First-principles data

H4CoNBr3 (P63) by HSE06 => theoretical band gap E_g 2.75 eV
SnTa₂S₄Se₂ (P3m1) by vdW-DF-cx => theoretical band gap E_g 0.00 eV
V₇Ta (I4/mmm) by HISS => theoretical band gap E_g 0.00 eV
UV2 (P6/mmm) by MS-PBEl => theoretical band gap E_g 0.00 eV
NiCoGe₂Si₂ (R3m), at 5 GPa by rMS-RPBEl => theoretical band gap E_g 0.00 eV
CaHF (P4/nmm) by HSE06 => theoretical band gap E_g 3.83 eV
Zn3Y2O6 (R3m) by r²SCAN => theoretical band gap E_g 1.95 eV
GaB₅P₆ (P3m1), +3% biaxial strain in the (10-10) plane by GGA-PBEsol => theoretical band gap E_g 0.00 eV
In₅MnLa (P4/mmm), +1% biaxial strain in the (100) plane by r2SCAN+SOC => theoretical band gap E_g 0.00 eV
NiBaO₃ (P6₃mc), +2.25% biaxial strain in the (0001) plane, other dimensions held by DSH => theoretical band gap E_g 4.12 eV
Ti₃MgN (Pm3̄m) by PBEsol+DMFT => theoretical band gap E_g 0.00 eV
SnBa₅S₆ (C2/m), -3% biaxial strain in the (100) plane by HSE06 => theoretical band gap E_g 2.45 eV
Cu2HgTiS4 (I-42m), +0.75% uniaxial strain along [100] by HSE06 => theoretical band gap E_g 1.29 eV
Sc5HfN5 (C2/m), at 9 GPa by HSE06 => theoretical band gap E_g 0.00 eV
RuGe (C2/m), +2% uniaxial strain along [001] by optPBE-vdW => theoretical band gap E_g 0.00 eV [measured: unstrained RuGe (B20 cubic, P213): band gap 0.15 eV (ceramic, electrical resistivity)]
Co3NiAl6 (Amm2) by HSE06 => theoretical band gap E_g 0.00 eV
NaCl3 (R-3m), -0.5% uniaxial strain along [1-100] by LDA => theoretical band gap E_g 2.08 eV
Pt₃MnLa₂As₄ (P4̄m2), spins ferromagnetic by LAK => theoretical band gap E_g 0.00 eV
KNaSr2Cl6 (R3), +1.5% uniaxial strain along [11-20] by r²SCAN => theoretical band gap E_g 6.00 eV
face-centered cubic Rh, +1.2% uniaxial strain along [111] by revTPSS => theoretical band gap E_g 0.00 eV [measured: unstrained Rh (Fm-3m): band gap 0 eV (a metal, no gap)]
Co₃Rh (P6̄m2) by GGA-PBEsol => theoretical band gap E_g 0.00 eV
In₂AsSb₂P₅ (I4̄m2), on the lattice of In2AsAl2P5 by HISS+SOC => theoretical band gap E_g 0.00 eV
AlIn₅P₄Sb₂ (Pmm2) by r²SCAN => theoretical band gap E_g 0.44 eV
BiLaS (P4/nmm), -2.4% biaxial strain in the (001) plane, other dimensions held by GGA-PBEsol => theoretical band gap E_g 0.00 eV